{"formula": "calcium yttrium sulfide CaY6S8", "sg": "Fm-3m, no. 225", "xc": "r2SCAN", "bulk modulus [GPa]": 84}
{"formula": "rubidium praseodymium manganese phosphide RbPrMn4P4", "sg": "P4/mmm, no. 123", "xc": "r2SCAN", "bulk modulus [GPa]": 48}
{"formula": "Li2MnF5", "sg": "C2/c", "xc": "r2SCAN+U", "bulk modulus [GPa]": 57}
{"formula": "Ag2Mn2Fe(PO4)3", "sg": "C2", "xc": "r2SCAN+U", "bulk modulus [GPa]": 123}
{"formula": "barium niobium oxide BaNb7O9", "sg": "P4/mmm, no. 123", "xc": "r2SCAN", "bulk modulus [GPa]": 216}
{"formula": "titanium gallium carbide Ti6Ga2C", "sg": "P4/mmm, no. 123", "xc": "PBEsol", "bulk modulus [GPa]": 143}
{"formula": "phase II Na2SO4", "xc": "r2SCAN", "bulk modulus [GPa]": 47, "experiment": "Na2SO4 (thenardite, Fddd): bulk modulus 43.4 GPa (single crystal, 298 K, adiabatic)"}
{"formula": "iron cobalt boride FeCo10B3", "sg": "Cmc21, no. 36", "xc": "r2SCAN", "bulk modulus [GPa]": 225}
{"formula": "technetium germanide Tc2Ge", "sg": "I4/mmm, no. 139", "xc": "r2SCAN", "bulk modulus [GPa]": 267}
{"formula": "strontium hydride Sr4H7", "sg": "P-43m, no. 215", "xc": "r2SCAN", "bulk modulus [GPa]": 33}
{"formula": "TlGe3SbTe5", "sg": "Cm, no. 8", "xc": "r2SCAN+rVV10", "bulk modulus [GPa]": 29}
{"formula": "intermetallic Zr2MnFe3", "sg": "P63/mmc, no. 194", "xc": "r2SCAN", "bulk modulus [GPa]": 128}
{"formula": "BaSiO3", "sg": "Pnma, no. 62", "xc": "r2SCAN+rVV10", "bulk modulus [GPa]": 59}
{"formula": "intermetallic V8MoTc2", "sg": "C2/m, no. 12", "xc": "r2SCAN", "bulk modulus [GPa]": 226}
{"formula": "α-GeTe", "xc": "r2SCAN+rVV10", "bulk modulus [GPa]": 37, "experiment": "bulk modulus 36.7 GPa (resonant ultrasound spectroscopy at room temperature)"}
{"formula": "tau-MnAl", "sg": "P4/mmm, no. 123", "xc": "r2SCAN", "bulk modulus [GPa]": 97}